Computed values

r2SCAN meta-GGA gives Mg5BeS3Te3 (Cm) a calculated Eg of 2.8 eV.
HSE06 hybrid DFT predicts that InAl3Sb4 (Cm) has a calculated Eg of 1.2 eV.
HSE06 hybrid DFT gives the (0 1 0) surface of InSbTe4 (C2/m) (film thickness 6.5 Å) a calculated Eg of 0.5 eV.
r²SCAN+rVV10 gives the (1 0 1) surface of Ti2RuNi2Al5 (P4/mmm) (film thickness 11.4 Å) a calculated Eg of 0.0 eV.
HSEsol gives Li2InGaS4 (I-4) a calculated Eg of 3.7 eV.
HSEsol gives PbSbO2I (P2_1/m) a calculated Eg of 2.9 eV. In the lab, PbSbO2I (alloy, I4/mmm) shows a band gap of 2.48 eV (UV/Vis diffuse reflectance).
HSEsol+SOC gives Ir2Si (Pnma) a calculated Eg of 0.0 eV.
r2SCAN meta-GGA gives the (0 0 1) surface of Zr6Ru5Pd (Immm) (film thickness 20.7 Å) a calculated Eg of 0.0 eV.
r2SCAN meta-GGA predicts that WNi5PtCu5 (Cm) has a calculated Eg of 0.0 eV.
N12 predicts that the (110) surface of inverse Heusler Mn2CoGa (F-43m) (4.0 Å film) has a calculated Eg of 0.0 eV. Experimentally, bulk Mn2CoGa (F-43m) has a band gap of 0 eV (metallic, no gap).
r2SCAN meta-GGA predicts that the (0 1 0) surface of Ca2AgCu2 (C2/c) (film thickness 8.4 Å) has a calculated Eg of 0.0 eV.
HSE12s predicts that a slab model of the (10-10) surface of Ti4Nb3Pt2 (~8 Å thick, indexed on the ordered crystal's axes, outermost Pt replaced by Ni) has a calculated Eg of 0.0 eV.
DFT (PBEsol) predicts that MgCdHg2Te4 (P4mm) has a calculated Eg of 0.0 eV.
HSE06 hybrid DFT predicts that the (0 0 1) surface of UPO4Cl (Cmcm) (film thickness 3.5 Å) has a calculated Eg of 3.2 eV.
TM gives Au5Zn2Al2 (C2/m) a calculated Eg of 0.0 eV.
r2SCAN meta-GGA predicts that the (1 1 0) surface of Ni4CuAl5 (P4/mmm) (film thickness 8.2 Å) has a calculated Eg of 0.0 eV.